crystal & symmetry & case & measured & functional & remark & result \\
\hline
α-quartz GeO2 & P3221 & +3% biaxial strain in the (0001) plane, other dimensions held & - & LAK & doubtful & hole mass (harmonic mean over directions) 4.093 m_e \\
rhombohedral AsClCuSc & R3m & - & - & PBE+D3(BJ) & - & mean Fermi velocity 2.906 10⁵ m/s; spin polarisation near the Fermi level 19.47 %; largest spin moment on one atom 0.254 μB \\
B2 PtTi & - & - & volume 16.26 Å³/atom (diffraction) & DFT (PBEsol) & - & volume 15 Å³ per atom \\
tetragonal Ba3O9Ti2Zr & P4mm & +2.25% biaxial strain in the (001) plane & - & PET-OMAD-S (machine-learned potential) & - & volume 14 Å³ per atom \\
hexagonal AgC6 & P6/mmm & - & - & r2SCAN+rVV10 & - & density of states within about 0.2 eV of the Fermi level 0.126 states/eV per atom \\
monoclinic GeNiSiTi & Pm & +2% uniaxial strain along [100] & - & DFT (PBEsol) & - & density of states within about 0.2 eV of the Fermi level 0.582 states/eV per atom; energy relative to the unstrained cell 2.664 meV/atom; uniaxial stress, positive in tension 3.305 GPa \\
orthorhombic Fe4Ni & Fmmm & - & - & DFT-LDA & - & longest distance from Ni to its first shell of neighbours 2.377 Å \\
cubic AuMgPbY & F-43m & +2% biaxial strain in the (001) plane, other dimensions held & - & AM05 & - & energy relative to the unstrained cell 6.929 meV/atom; mean in-plane stress, positive in tension 2.560 GPa \\
monoclinic GeMgMnO5 & C2/c & - & - & PBE+U & - & largest spin moment on one atom 3.130 μB \\
rhombohedral ordered Sn0.25Ge0.75 & R3m & -1% uniaxial strain along [0001] & - & DFT (PBEsol) & - & volume 26 Å³ per atom \\
monoclinic CoPt3Si4 & Pm & - & - & DFT (PBEsol) & - & energy of formation -0.7 eV per atom \\
C15 CaPd2 & Fd-3m & at 1.5 GPa & - & optB88-vdW & - & volume 19 Å³ per atom \\
orthorhombic MoTaTiW & Cmm2 & +1.6% biaxial strain in the (010) plane & - & DFT-LDA & - & volume 16 Å³ per atom \\
orthorhombic Cr2MoO6 & Aea2 & - & - & DFT (r2SCAN) & - & largest spin moment on one atom 2.890 μB \\
triclinic GeMg3O6Zn2 & P1 & - & - & MACE-MPA-0 (machine-learned potential) & - & lowest optical phonon at the zone centre (negative if imaginary) 79.76 cm⁻¹ \\
double perovskite Ba2MoO6Zn & - & - & - & RPBE & - & energy of formation -2.2 eV per atom \\
cubic F3Sc & Pm-3m & - & - & PBE0 & - & theoretical band gap 9.6 eV \\
tetragonal AlC2ScZn & P-4m2 & at 12 GPa & - & DFT (PBEsol) & - & change in volume -7.807 % \\
ThCr2Si2-type As2LaPd2 & - & -2% biaxial strain in the (001) plane & - & DFT-LDA & - & density of states within about 0.2 eV of the Fermi level 0.320 states/eV per atom; energy relative to the unstrained cell 6.247 meV/atom; mean in-plane stress, positive in tension -2.691 GPa \\
trigonal LaY & P3m1 & - & LaY (phase not stated): band gap 0 eV (a metal, no gap) & MS2 & - & theoretical band gap 0.0 eV \\
monoclinic CoNi2PtSi4 & Pm & on the lattice of PtPdNi2Si4 & - & DFT (PBE) & - & density of states within about 0.2 eV of the Fermi level 0.301 states/eV per atom \\
cubic S2Sn & Fd-3m & - & S2Sn (α): density 4.5 g/cm³ & DFT (r2SCAN) & - & lattice constant a 10.44 Å; density 4.274 g/cm³; mean distance to the nearest neighbour 2.578 Å \\
SSeW & - & 2D slab, +0.75% uniaxial strain along a shortest lattice vector & - & DFT (PBE) & - & mean electron mass 0.32 electron masses \\
FeCoB2 & Pmn21 & - & - & LAK & - & net moment 0.7 μB per atom \\
tetragonal TiW2 & I4/mmm & - & - & SevenNet-0 (machine-learned potential) & - & volume 16 Å³ per atom \\
TaCrCo2B2 & P-62m & - & - & DFT (PBE) & - & energy of formation -0.5 eV per atom \\
4H-SZn & P63mc & -1.5% biaxial strain in the (0001) plane & unstrained SZn (4H, P63mc): a = 3.81, c = 12.45 Å; unstrained SZn (phase not stated): density 4.11 g/cm³ & DFT (r2SCAN) & - & lattice constant a 3.751 Å; lattice constant c 12.57 Å; density 4.225 g/cm³; mean distance to the nearest neighbour 2.315 Å; shortest distance from Zn to its first shell of neighbours 2.314 Å; longest distance from Zn to its first shell of neighbours 2.328 Å \\
TiNb2TaC4 & P2/m & +1.2% uniaxial strain along [010] & - & DFT (r2SCAN) & - & density of states within about 0.2 eV of the Fermi level 0.337 states/eV per atom; energy relative to the unstrained cell 2.514 meV/atom; uniaxial stress, positive in tension 5.975 GPa \\
orthorhombic ClGa2N & Pmn21 & - & - & rev-vdW-DF2 & - & volume 18 Å³ per atom \\
WSTe & P63mc & - & - & PBE+D3(BJ) & - & elastic constant C33 80.99 GPa; elastic constant C44 28.61 GPa \\
BaCuGaP2 & I-4m2 & - & - & WC & - & volume 20 Å³ per atom \\
hexagonal La2O3 & P-3m1 & - & - & DFT-LDA & doubtful & mean electron mass 1.30 electron masses \\